First-principles data

## orthorhombic PdSe2
BEEF-vdW results
remark: without LO-TO splitting
highest phonon wavenumber at q = 0 (without LO–TO splitting): 249 cm-1
lab value: highest zone-centre phonon 271.5 cm⁻¹ (orthorhombic puckered pentagonal layered, 300 K, Raman)

## rocksalt MgS
rVV10 results
remark: without LO-TO splitting
highest phonon wavenumber at q = 0 (without LO–TO splitting): 216 cm-1
lab value: highest zone-centre phonon 240 cm⁻¹ (infrared spectroscopy)

## kyawthuite (BiSbO4)
LDA results
remark: without LO-TO splitting
highest phonon wavenumber at q = 0 (without LO–TO splitting): 751 cm-1
lab value: highest zone-centre phonon 783 cm⁻¹ (powder, Raman)

## scheelite-type SrMoO4
r²SCAN+rVV10 results
remark: without LO-TO splitting
highest phonon wavenumber at q = 0 (without LO–TO splitting): 905 cm-1
lab value: highest zone-centre phonon 886 cm⁻¹ (powder, FT-Raman)

## tetragonal spinel Mn3O4
optB86b-vdW results
remark: without LO-TO splitting
highest phonon wavenumber at q = 0 (without LO–TO splitting): 593 cm-1
lab value: highest zone-centre phonon 660 cm⁻¹ (tetragonal spinel, single crystal, 300 K, Raman scattering)

## hcp Mg in #194
optB86b-vdW results
remark: without LO-TO splitting
highest phonon wavenumber at q = 0 (without LO–TO splitting): 246 cm-1
lab value: highest zone-centre phonon 7.23 THz (hcp, 290 K, Γ3+ mode, from force-constant fit to measured phonon data)

## TbPO4 in I41/amd
revTPSS results
remark: without LO-TO splitting
highest phonon wavenumber at q = 0 (without LO–TO splitting): 1033 cm-1
lab value: highest zone-centre phonon 1048 cm⁻¹ (295 K, micro-Raman)

## cubic SrF2
optB88-vdW results
remark: without LO-TO splitting
highest phonon wavenumber at q = 0 (without LO–TO splitting): 286 cm-1
lab value: highest zone-centre phonon 383 cm⁻¹ (fluorite, 300 K)

## calcium fluoride CaF2 in #225
PBE0 results
remark: without LO-TO splitting
highest phonon wavenumber at q = 0 (without LO–TO splitting): 318 cm-1
lab value: highest zone-centre phonon 320 cm⁻¹ (fluorite, Raman spectroscopy)

## cesium hafnium fluoride Cs2HfF6 in #164
BEEF-vdW results
remark: without LO-TO splitting
highest phonon wavenumber at q = 0 (without LO–TO splitting): 557 cm-1

## wulfenite (PbMoO4) in I41/a
HSE06+D3 results
remark: D3 may have made this false; without LO-TO splitting
highest phonon wavenumber at q = 0 (without LO–TO splitting): 925 cm-1
lab value: highest zone-centre phonon 876 cm⁻¹ (tetragonal wulfenite, powder, Raman spectroscopy)

## rocksalt PbSe
revPBE results
remark: too near zero to be told from an imaginary frequency; without LO-TO splitting
highest phonon wavenumber at q = 0 (without LO–TO splitting): 7 cm-1
lab value: zone-centre TO phonon 43.6 cm⁻¹ (far-infrared reflection)

## β-MnS
revPBE+D3 results
remark: D3 may have made this false; without LO-TO splitting
highest phonon wavenumber at q = 0 (without LO–TO splitting): 320 cm-1
lab value: MnS (rock salt, Fm-3m): highest zone-centre phonon 185 cm⁻¹ (infrared reflectance)

## Al2W3O12 in Pbcn
HSE06+D3 results
remark: D3 may have made this false; without LO-TO splitting
highest phonon wavenumber at q = 0 (without LO–TO splitting): 1091 cm-1

## rhombohedral CuFeO2
PBE results
remark: without LO-TO splitting
highest phonon wavenumber at q = 0 (without LO–TO splitting): 619 cm-1
lab value: highest zone-centre phonon 692 cm⁻¹ (delafossite 3R rhombohedral, single crystal, 300 K, polarized micro-Raman)

## platinum selenide PtSe2 in #164
BLYP results
remark: it relaxed far from the starting structure; without LO-TO splitting
highest phonon wavenumber at q = 0 (without LO–TO splitting): 210 cm-1

## chalcopyrite CdSiP2
OFR2 results
remark: without LO-TO splitting
highest phonon wavenumber at q = 0 (without LO–TO splitting): 473 cm-1

## sodium titanium oxide Na2Ti3O7 in #11
PET-OMat, harmonic, on a structure that the potential relaxed and DFT didn't results
remark: without LO-TO splitting
highest phonon wavenumber at q = 0 (without LO–TO splitting): 882 cm-1

## rutile SnO2
HSE06+D3 results
remark: without LO-TO splitting
highest phonon wavenumber at q = 0 (without LO–TO splitting): 797 cm-1
lab value: highest zone-centre phonon 779.2 cm⁻¹ (rutile, powder, Raman)

## pyrochlore Y2Ti2O7
PBEsol results
remark: without LO-TO splitting
highest phonon wavenumber at q = 0 (without LO–TO splitting): 772 cm-1

## LiV3O8 in P21/m
PBEsol, harmonic, on the crystal relaxed again in that results
remark: without LO-TO splitting
highest phonon wavenumber at q = 0 (without LO–TO splitting): 1038 cm-1

## ferroelectric NaNO2
PBE0 results
remark: without LO-TO splitting
highest phonon wavenumber at q = 0 (without LO–TO splitting): 1429 cm-1
lab value: highest zone-centre phonon 1327 cm⁻¹ (powder, Raman)

## chalcopyrite AgGaS2 in I-42d
PET-MAD, harmonic, on a structure that the potential relaxed and DFT didn't results
remark: without LO-TO splitting
highest phonon wavenumber at q = 0 (without LO–TO splitting): 345 cm-1
lab value: highest zone-centre phonon 368 cm⁻¹ (a transverse E mode)

## rocksalt NaCl
r²SCAN0 results
remark: without LO-TO splitting
highest phonon wavenumber at q = 0 (without LO–TO splitting): 173 cm-1
lab value: NaCl (Fm-3m): highest zone-centre phonon 164 cm⁻¹ (film, far-infrared transmission)

## rocksalt LiCl in #225
PBEsol results
remark: without LO-TO splitting
highest phonon wavenumber at q = 0 (without LO–TO splitting): 206 cm-1
lab value: LiCl (Fm-3m): highest zone-centre phonon 201 cm⁻¹ (film, far-infrared transmission)

## scheelite-type CaMoO4
revPBE+D3 results
remark: without LO-TO splitting
highest phonon wavenumber at q = 0 (without LO–TO splitting): 871 cm-1
lab value: highest zone-centre phonon 877 cm⁻¹ (Raman spectroscopy)

## 1T-TiSe2 in #164
r²SCAN0 results
remark: without LO-TO splitting
highest phonon wavenumber at q = 0 (without LO–TO splitting): 330 cm-1

## rock-salt SrS in Fm-3m
LAK results
remark: without LO-TO splitting
highest phonon wavenumber at q = 0 (without LO–TO splitting): 190 cm-1
lab value: zone-centre TO phonon 194 cm⁻¹ (NaCl type)

## chalcopyrite ZnSnP2 in I-42d
vdW-DF3-opt2 results
remark: without LO-TO splitting
highest phonon wavenumber at q = 0 (without LO–TO splitting): 344 cm-1

## layered perovskite Sr2TiO4
r2SCAN results
remark: without LO-TO splitting
highest phonon wavenumber at q = 0 (without LO–TO splitting): 564 cm-1
lab value: highest zone-centre phonon 578 cm⁻¹ (powder, Raman)

## β-PbF2
r2SCAN results
remark: without LO-TO splitting
highest phonon wavenumber at q = 0 (without LO–TO splitting): 250 cm-1
lab value: highest zone-centre phonon 257 cm⁻¹ (300 K, Raman scattering)

## LiTi2O4 spinel
MS2 results
remark: without LO-TO splitting
highest phonon wavenumber at q = 0 (without LO–TO splitting): 638 cm-1
lab value: LiTi2O4 (Fd-3m): highest zone-centre phonon 625 cm⁻¹ (at 294 K, by Raman scattering, on a single-crystalline film)